Computed values

Formula & Symmetry & Case & Method & V/N [Å³ per atom] & measured \\
\hline
ReNiSn & F-43m & - & DFT-r2SCAN & 17.1 & - \\
Sr3MoO6 & C2/m & - & DFT-r2SCAN & 14.9 & - \\
Ni$_4$GaSn$_2$Sb & I4/mmm & - & DFT-r2SCAN & 16.9 & - \\
Heusler HfCo2Sn & Fm-3m & - & DFT-PBEsol & 14.7 & volume 15.03 Å³/atom (diffraction) \\
InSbTe$_2$ & C2/m & at 2 GPa & MACE-MPA-0 (machine-learned potential) & 35.3 & - \\
Mg2Zn3S4Te & R3m & - & DFT (LDA) & 21.6 & - \\
Fe$_8$RuNi & P3m1 & - & PET-OMat-S (machine-learned potential) & 10.8 & - \\
W5Al2C3 & R-3m & at 5 GPa & DFT-PBEsol & 12.4 & - \\
PbHg4S3Se2 & Imm2 & - & DFT-PBEsol & 28.4 & - \\
Pd$_7$PbP$_2$ & I4/mmm & - & DFT-PBEsol & 15.5 & - \\
WAs2 & Pa-3 & - & DFT-r2SCAN & 19.7 & - \\
ordered Sr$_2$Ir$_2$GaSi$_{0.5}$Ge$_{0.5}$ & I4mm & +1.2% axial strain in the [100] direction & PET-OMAD-S (machine-learned potential) & 22.6 & - \\
Ti$_6$CoAg & I4/mmm & - & DFT-PBEsol & 15.5 & - \\
OsAsP & P2/m & - & SevenNet-l3i5 (machine-learned potential) & 16.1 & - \\
Ru$_3$Al$_5$ & C2/m & - & optPBE-vdW & 14.2 & - \\
CaGaGe & P63/mmc & - & SevenNet-l3i5 (machine-learned potential) & 22.8 & volume 22.31 Å³/atom (diffraction) \\
In$_5$GaSe$_6$ & Cm & +1% biaxial strain parallel to (001) & rev-vdW-DF2 & 29.4 & - \\
NbRe$_2$S$_3$Se$_3$ & P3m1 & - & rev-vdW-DF2 & 19.1 & - \\
IrCo2 & P-3m1 & +0.8% biaxial strain in the (0001) plane & MACE-MPA-0 (machine-learned potential) & 12.6 & - \\
MoOBr$_2$ & C2/m & +3.6% biaxial strain parallel to (100) & DFT (LDA) & 20.9 & - \\
IrRhSi$_2$ & P2$_1$/m & -1% biaxial strain parallel to (010) & DFT-r2SCAN & 13.8 & - \\
Ag$_3$CuSe$_2$ & R32 & -0.5% biaxial strain parallel to (11-20) & DFT-r2SCAN & 21.2 & - \\
In3AlO6 & Cmc21 & - & DFT-PBEsol & 12.0 & - \\
Sc$_2$RePt$_3$Si$_4$ & P-4m2 & - & MACE-MPA-0 (machine-learned potential) & 16.5 & - \\
Pu4SeS3 & Pm-3m & +1.6% biaxial strain in the (001) plane & DFT (LDA) & 21.6 & - \\
NiZnC$_4$N$_4$ & P4$_2$/mcm & at 3 GPa & DFT-r2SCAN & 16.1 & - \\
PdAl$_2$ & Fm-3m & - & vdW-DF3-opt1 & 17.1 & - \\
TiV$_2$Mo & Fm-3m & - & DFT-HSE06 & 14.4 & - \\
In$_6$AlPSb$_6$ & Imm2 & - & DFT-PBEsol & 32.2 & - \\
Fe$_3$SiTe$_2$ & P6$_3$/mmc & - & r²SCAN+rVV10 & 18.8 & - \\
TaRh6Au2 & Immm & - & DFT-PBEsol & 14.8 & - \\
Al$_4$BN$_4$As & R3m & - & DFT-PBEsol & 11.4 & - \\